{"compound": "ZnTe (zinc telluride)", "method": "PBE0@PBE", "theoretical band gap [eV]": 2.66, "measured": "band gap = 2.26 eV (298 K)"}
{"compound": "HgTiCO", "space_group": "P3m1", "system": "on the lattice of HgZrCO", "method": "optB88-vdW", "theoretical band gap [eV]": 0.80}
{"compound": "WHfS4", "space_group": "No. 65", "method": "DFT-PBEsol", "theoretical band gap [eV]": 0.00}
{"compound": "ordered Si0.375Ge0.625", "space_group": "No. 25", "system": "+1.5% biaxial strain in the (100) plane, other dimensions held", "method": "LAK", "theoretical band gap [eV]": 0.76}
{"compound": "SnSSe", "space_group": "No. 11", "system": "+1.6% biaxial strain in the (100) plane, other dimensions held", "method": "B3PW91", "theoretical band gap [eV]": 1.77, "measured": "SnSSe (alloy, P-3m1): band gap = 1.59 eV (nanostructure, diffuse reflectance)"}
{"compound": "I-gold monobromide", "system": "+2.4% shear strain between [001] and [100]", "method": "PBE+D3(BJ)", "theoretical band gap [eV]": 1.73}
{"compound": "1T-hafnium(IV) selenide", "method": "hybrid DFT (HSE06)", "theoretical band gap [eV]": 0.90, "measured": "band gap = 1.13 eV (1T octahedral layered)"}
{"compound": "ordered MoS1.5Te0.5", "space_group": "No. 156", "method": "HSE06@PBE", "theoretical band gap [eV]": 0.84}
{"compound": "Mo3SnS5Se3", "space_group": "P3m1", "method": "HSE06@PBE", "theoretical band gap [eV]": 0.61}
{"compound": "Ta2NbSi6", "space_group": "No. 21", "system": "+3% biaxial strain in the (001) plane", "method": "DFT-PBEsol", "theoretical band gap [eV]": 0.00}
{"compound": "Hg4SSe3", "space_group": "P3m1", "system": "+1.2% biaxial strain in the (0001) plane", "method": "AM05", "theoretical band gap [eV]": 0.00}
{"compound": "10H-SiC", "space_group": "P3m1", "system": "+1% uniaxial strain along [0001]", "method": "HSE06@PBE", "theoretical band gap [eV]": 2.91, "measured": "unstrained SiC (2H, P63mc): band gap = 3.33 eV (indirect, exciton gap)"}
{"compound": "AgCu2Au", "space_group": "No. 156", "system": "-1.2% biaxial strain in the (10-10) plane", "method": "revPBE", "theoretical band gap [eV]": 0.00}
{"compound": "Ba2ZrPbO6", "space_group": "No. 123", "system": "-1.5% biaxial strain in the (001) plane", "method": "DFT-PBE", "theoretical band gap [eV]": 0.26}
{"compound": "cubic K2SnCl6", "space_group": "Fm-3m", "system": "+2% uniaxial strain along [111]", "method": "DFT-PBEsol", "theoretical band gap [eV]": 2.38}
{"compound": "alpha-SnCN2H5I3", "space_group": "Amm2", "method": "GLLB-SC", "theoretical band gap [eV]": 0.99}
{"compound": "Ta2CrSi6", "space_group": "C222", "method": "WC", "theoretical band gap [eV]": 0.00}
{"compound": "YAl4BN6", "space_group": "No. 156", "method": "HSE06@PBE", "theoretical band gap [eV]": 3.15}
{"compound": "ordered W0.5Mo0.5Se2", "space_group": "No. 164", "system": "+0.5% biaxial strain in the (0001) plane", "method": "LAK", "theoretical band gap [eV]": 0.91, "measured": "W0.5Mo0.5Se2 (monolayer, P63/mmc): optical gap = 1.57 eV (monolayer, 300 K, photoluminescence)"}
{"compound": "fluorite-type PtIn2", "system": "at 3 GPa", "method": "DFT-PBEsol", "theoretical band gap [eV]": 0.00}
{"compound": "Ru3NiCuAl3", "space_group": "Amm2", "system": "-0.5% biaxial strain in the (001) plane", "method": "DFT-PBE", "theoretical band gap [eV]": 0.00}
{"compound": "hexagonal lanthanum(III) chloride", "system": "+3.6% biaxial strain in the (0001) plane", "method": "GW (G0W0@PBE)", "theoretical band gap [eV]": 6.92, "measured": "unstrained LaCl3 (P63/m): band gap = 7.0 eV"}
{"compound": "ZrGeSi2O8", "space_group": "No. 12", "system": "+1.6% biaxial strain in the (001) plane", "method": "HSE06@PBE", "theoretical band gap [eV]": 5.04}
{"compound": "HfMo3N4", "space_group": "P4/mmm", "method": "optB88-vdW", "theoretical band gap [eV]": 0.00}
{"compound": "Zr3Si3N8", "space_group": "C2", "method": "WC", "theoretical band gap [eV]": 1.53}
{"compound": "TiO2", "space_group": "I41/amd", "system": "on the lattice of HfO2", "method": "PBE0", "theoretical band gap [eV]": 3.90, "measured": "unstrained TiO2 (phase not stated): band gap = 3.0 eV (298 K)"}
{"compound": "Ga8Te2Se5S", "space_group": "No. 156", "system": "-1.5% uniaxial strain along [11-20], other dimensions held", "method": "HSE06@PBE", "theoretical band gap [eV]": 0.95}
{"compound": "Ag2Mg2CS", "space_group": "No. 99", "method": "GW (G0W0@LDA)", "theoretical band gap [eV]": 0.68}
{"compound": "RuNiAl2", "space_group": "No. 225", "method": "DFT-PBE", "theoretical band gap [eV]": 0.00}
{"compound": "theta-aluminium oxide", "space_group": "No. 12", "system": "+4.5% biaxial strain in the (001) plane", "method": "HSE06@PBE", "theoretical band gap [eV]": 5.61, "measured": "unstrained Al2O3 (θ, C2/m): band gap = 7.4 eV"}
{"compound": "monoclinic GaAlO3", "space_group": "No. 12", "system": "-0.8% uniaxial strain along [100]", "method": "HSEsol", "theoretical band gap [eV]": 5.18, "measured": "GaAlO3 (alloy, R-3c): band gap = 6.45 eV (film, XPS energy-loss onset)"}
{"compound": "LaAgZnAs2", "space_group": "P3m1", "method": "GW (G0W0@PBE)", "theoretical band gap [eV]": 0.25}